Computed values

Calculations on MgLaLuO4 in I4mm with DFT-PBE yield a directionally averaged hole effective mass (harmonic mean) of 2.188 m_0.
Calculations on cubic CoSi in Fm-3m, cubic with DFT-PBE yield a ΔE_f of 0.1 eV per atom. Experimentally, CoSi (FeSi type, P213) has a formation enthalpy of -0.52 eV/atom.
With DFT-PBE, we obtain for orthorhombic FeCoPtNi in Pmmm, orthorhombic (uniaxial ε_[001] = +1.6%, ε_⊥ = 0) (remark: doubtful) an avg. Fermi velocity v_F of 3.525 10⁵ m/s.
Calculations on cubic Ca3NP in Pm-3m, cubic with SevenNet-0 (machine-learned potential) yield a min. optical phonon freq. at Γ (imag. as negative) of 105.5 1/cm.
With rVV10, we obtain for rhombohedral GeGaSbTe4 in R3m, rhombohedral (remark: doubtful) an electronic DOS in a window of about ±0.2 eV centered on the Fermi energy of 0.663 states/eV per atom.
Calculations on hexagonal ScTlS2 in P63/mmc, hexagonal (applied [0001]–[1-100] shear of +5.4%) with DFT (r2SCAN) yield a directionally averaged hole effective mass (harmonic mean) of 0.348 m_0, an E_strained − E_unstrained of 5.510 meV/atom and a shearing stress (τ) of 1.358 GPa.
Calculations on rhombohedral Ca2O in R-3m, rhombohedral (using the Ca2N cell parameters) with PBE+D3(BJ) yield an electronic DOS in a window of about ±0.2 eV centered on the Fermi energy of 0.461 states/eV per atom and an avg. Fermi velocity v_F of 2.816 10⁵ m/s.
Calculations on palmierite-type Sr3V2O8 (under uniaxial strain of +2.4% in the [0001] direction) with DFT (LDA) yield a mean clamped-ion dielectric constant of 3.918, a mean long-wavelength refractive index of 1.980 and a n_e − n_o of 0.008.
With PET-OMAD-S (machine-learned potential), we obtain for orthorhombic ZrSiO4 in Cmmm, orthorhombic an atomic volume of 10 Å³ per atom. As measured, ZrSiO4 (I41/amd) has a volume of 10.97 Å³/atom (diffraction).
Calculations on tetragonal Fe6PtNi in P4/mmm, tetragonal (biaxially strained by -2.25% in the (110) plane) with EAM (force field) (remark: doubtful: it relaxed to a cell whose proportions differ from the given one's by over 8%) yield an atomic volume of 11 Å³ per atom.
Calculations on orthorhombic FeCoGeO4 in Pnma, orthorhombic with PBE+U yield a largest local magnetic moment (spin contribution) of 3.750 Bohr magnetons.
Calculations on cubic Ag2O in Pn-3m with DFT (r2SCAN) yield a calculated E_gap of 0.2 eV. Measurements on it find a band gap of 1.2 eV.
Calculations on ZrWO5 in Pm (+2% biaxial strain in the (001) plane, other dimensions held) with rev-vdW-DF2 yield a calculated lowest direct bandgap of 1.172 eV.
With DFT-PBEsol, we obtain for trigonal ordered Cd0.5Hg0.5Se in P3m1, trigonal (remark: without LO-TO splitting) a highest Γ-point phonon frequency of 180 1/cm.
With DFT-PBEsol, we obtain for LaTiNO2 in Pmma a directionally averaged hole effective mass (harmonic mean) of 0.424 m_0.
Calculations on rhombohedral ordered Sc0.8Al0.2N in R-3m, rhombohedral with SevenNet-l3i5+D3(BJ) (machine-learned potential) yield a VRH shear modulus G of 127.4 GPa, a modulus of elasticity (Hill average) of 318.5 GPa, a single-crystal elastic constant C11 of 386.3 GPa, a single-crystal elastic constant C12 of 141.9 GPa, a single-crystal elastic constant C13 of 105.7 GPa and a single-crystal elastic constant C33 of 431.9 GPa.